Simulation summary

Calculations on trigonal AsGa3Sb2 in No. 156 ((0001) plane strained biaxially by +1.5%) with MACE-MPA-0 (machine-learned potential) yield an atomic volume of 28.4 Å^3/atom.

With PBE, we obtain for cubic ruthenium in No. 229 (P = 4 GPa) an atomic volume of 14.0 Å^3/atom. In the lab, Ru (P63/mmc) at ambient pressure shows a volume of 13.55 Å³/atom (diffraction).

Calculations on TaNbAl6 in P4/mmm (-0.5% biaxial strain in the (001) plane) with MACE-MPA-0 (machine-learned potential) yield an atomic volume of 15.2 Å^3/atom.

Calculations on orthorhombic FeLi3O3 in No. 62 with PBE+U yield an atomic volume of 10.2 Å^3/atom.

Calculations on antiperovskite CCo3Sn ((001) plane strained biaxially by -2.4%) with PBE yield an atomic volume of 11.0 Å^3/atom.

With SevenNet-0 (machine-learned potential), we obtain for trigonal Al2Au3Cu2Pd2 in No. 156 (-0.75% [0001] uniaxial strain) an atomic volume of 15.3 Å^3/atom.

Calculations on orthorhombic ordered Ge0.875Si0.125 in No. 38 with PBE yield an atomic volume of 23.5 Å^3/atom.

Calculations on tetragonal ordered PbHf0.5Ti0.5O3 in No. 123 with revPBE yield an atomic volume of 13.7 Å^3/atom.

With PET-OMat-S (machine-learned potential), we obtain for hexagonal ruthenium monosilicide in No. 194 (relaxed from the NiAs structure type) an atomic volume of 14.3 Å^3/atom.

With PBEsol, we obtain for CHf2S MAX phase an atomic volume of 14.5 Å^3/atom.

With r²SCAN, we obtain for orthorhombic Ge4MoV in No. 26 an atomic volume of 15.4 Å^3/atom.

With SevenNet-l3i5 (machine-learned potential), we obtain for hexagonal CFNaO3Zn in No. 187 an atomic volume of 11.8 Å^3/atom.